LDA gives Pb2ZnSe3 (space group P-3m1) a C44 of 31.92 GPa, a Poisson's ratio (Hill) of 0.354, a longitudinal acoustic velocity (polycrystalline average) of 3.384 km s⁻¹, an aggregate shear-wave velocity VS of 1.609 km s⁻¹ and an elastic Debye temperature θD of 187.3 K.
When Ba (Im-3m) is measured, the C44 is 10 GPa (bcc), the Poisson's ratio is 0.28 (bcc, polycrystal, derived from measured elastic moduli), the longitudinal speed of sound is 2.16 km/s, the transverse speed of sound is 1160 m/s (W type (bcc)) and the Debye temperature is 110 K (bcc). PBEsol predicts that Ba (space group Im-3m) has a C44 of 11.28 GPa, a Poisson's ratio (Hill) of 0.219, a longitudinal acoustic velocity (polycrystalline average) of 2.136 km s⁻¹, an aggregate shear-wave velocity VS of 1.282 km s⁻¹ and an elastic Debye temperature θD of 108.8 K.
PET-OMAD-S (machine-learned potential) predicts that NbTi2W3N6 (space group P3m1) has a C44 of 226.1 GPa, a Poisson's ratio (Hill) of 0.249, a longitudinal acoustic velocity (polycrystalline average) of 7.149 km s⁻¹, an aggregate shear-wave velocity VS of 4.132 km s⁻¹ and an elastic Debye temperature θD of 635.6 K.
MACE-MPA-0 (machine-learned potential) predicts that InAlSe3 (space group R32) has a C44 of 15.04 GPa, a Poisson's ratio (Hill) of 0.362, a longitudinal acoustic velocity (polycrystalline average) of 4.027 km s⁻¹, an aggregate shear-wave velocity VS of 1.871 km s⁻¹ and an elastic Debye temperature θD of 218.6 K.